Calculated properties

## rhombohedral AgYS₂ [R3̄m]
PET-MAD-S 1.6 (machine-learned potential) results
atomic volume: 21.5 Å³/atom

## monoclinic AlGaPAs [C2]
DFT-PBEsol results
atomic volume: 21.5 Å³/atom

## InBNP [P3m1]
DFT (LDA) results
atomic volume: 13.1 Å³/atom

## monoclinic Pb₄S₃Se [Pm]
PET-OMAD-S (machine-learned potential) results
remark: doubtful
atomic volume: 26.4 Å³/atom

## cubic TiSi₅N₈ [F4̄3m]
WC results
atomic volume: 8.8 Å³/atom

## orthorhombic ZnGeN₂, -1.5% biaxial strain in the (001) plane
PET-OMat-S (machine-learned potential) results
atomic volume: 11.5 Å³/atom
observed: unstrained ZnGeN2 (Pna21): volume = 11.40 Å³/atom (diffraction)

## orthorhombic SrHfO₃ [Imma], +3% biaxial strain in the (001) plane
DFT-PBE results
atomic volume: 14.6 Å³/atom

## B2 NiAl [Pm3̄m], +1% uniaxial strain along [111]
DFT-PBE results
atomic volume: 12.2 Å³/atom
observed: unstrained NiAl (Pm-3m): volume = 11.96 Å³/atom (diffraction)

## Heusler Ni₂MnSn [Fm3̄m], -0.75% biaxial strain in the (111) plane
MACE-MPA-0 (machine-learned potential) results
atomic volume: 13.8 Å³/atom
observed: unstrained Ni2MnSn (Fm-3m): volume = 13.91 Å³/atom (diffraction)

## orthorhombic Hf₂ZrNbO₈ [Pmm2]
MACE-MPA-0 (machine-learned potential) results
atomic volume: 11.3 Å³/atom

## NbRu3O8 [Cmmm], -2% biaxial strain in the (100) plane
SevenNet-l3i5 (machine-learned potential) results
atomic volume: 10.9 Å³/atom

## triclinic SnGe₅Si₁₀ [P1], -1.2% uniaxial strain along [010]
GFN1-xTB (tight binding) results
atomic volume: 23.1 Å³/atom

## hexagonal AlN [P6₃/mmc], started as NiAs type
DFT-PBE results
atomic volume: 8.6 Å³/atom
observed: AlN (P63mc): volume = 10.43 Å³/atom (diffraction)

## KAlZr2O6 [Fm-3m]
DFT (r2SCAN) results
atomic volume: 14.0 Å³/atom

## HfWO5 [C2], +2.4% biaxial strain in the (100) plane
DFT-PBEsol results
atomic volume: 12.6 Å³/atom

## cubic Sc₃TiN₄ [Pm3̄m]
SevenNet-0 (machine-learned potential) results
atomic volume: 11.0 Å³/atom